Simulation summary

Be3CS in #156 by PBE+D3(BJ) => atomic volume 10 Å^3/atom
Ge3Si5 in #215, (111) biaxial strain, ε = -2.4% by Tersoff (force field) => atomic volume 20 Å^3/atom
Al5InP6 in #8 by DFT-PBE => atomic volume 22 Å^3/atom
HfO2 in P42/nmc, -2% biaxial strain in the (001) plane by DFT-PBEsol => atomic volume 10 Å^3/atom; vs expt.: unstrained HfO2 (P21/c): volume = 11.53 Å³/atom (diffraction)
LiAsF6 in R-3, +1% biaxial strain in the (10-10) plane by DFT-PBE => atomic volume 13 Å^3/atom
Hf2N5Ti3 in #139, uniaxial [100] strain of +1.5% by DFT-PBEsol => atomic volume 10 Å^3/atom
wurtzite boron monophosphide by DFT-r2SCAN => atomic volume 12 Å^3/atom; vs expt.: BP (F-43m): volume = 11.68 Å³/atom (diffraction)
Ag2MnGeTe4 in I-42m by DFT-PBEsol (remark: not the ground state) => atomic volume 25 Å^3/atom
AlN (aluminium nitride) in #216, uniaxial [111] strain of +1.6% by DFT-PBE => atomic volume 11 Å^3/atom; vs expt.: unstrained AlN (P63mc): volume = 10.43 Å³/atom (diffraction)
Cd2OS in #156, (0001) biaxial strain, ε = +1.2% by DFT-PBEsol => atomic volume 20 Å^3/atom
zinc-blende SnC in F-43m by PET-OMat-S (machine-learned potential) => atomic volume 16 Å^3/atom
ZnO (zinc monoxide) in #36 by DFT-PBEsol => atomic volume 12 Å^3/atom; vs expt.: ZnO (P63mc): volume = 11.90 Å³/atom (293 K, diffraction)
O4SiSn in #3, (001) biaxial strain, ε = -2% by DFT-PBEsol => atomic volume 14 Å^3/atom
Pb3ZrPtSe7 in I4mm by DFT-PBE => atomic volume 29 Å^3/atom
MoWTe4 in P-6m2 by rVV10 => atomic volume 27 Å^3/atom
Al9CrMnZn in #187 by SevenNet-0 (machine-learned potential) => atomic volume 15 Å^3/atom